First-principles data

We ran DFT-r2SCAN on TlPr(SeO4)2 in R-3, rhombohedral and found that its volume is 16.8 Å³ per atom.
In the lab, MgAg (Pm-3m) shows a volume of 18.00 Å³/atom (diffraction). When MgAg in Pnma is calculated with DFT-r2SCAN, the volume is 18.2 Å³ per atom.
We ran DFT-r2SCAN on Pt3AgZn4 in Pmmm and found that its volume is 14.5 Å³ per atom.
We ran DFT-r2SCAN on CrAsS in P213 and found that its volume is 17.6 Å³ per atom.
We ran DFT-r2SCAN on TiCuB in Cmcm and found that its volume is 10.8 Å³ per atom.
When CaRhIrO6 in P-31c is calculated with DFT-r2SCAN, the volume is 12.7 Å³ per atom.
We ran DFT-r2SCAN on the Ti-Rh-Pd-Ga compound Ti2RhPdGa2 in P-6m2, hexagonal and found that its volume is 14.7 Å³ per atom.
We ran r2SCAN+rVV10 on lead gold chloride (PbAu2Cl8) in I422, tetragonal and found that its volume is 26.4 Å³ per atom.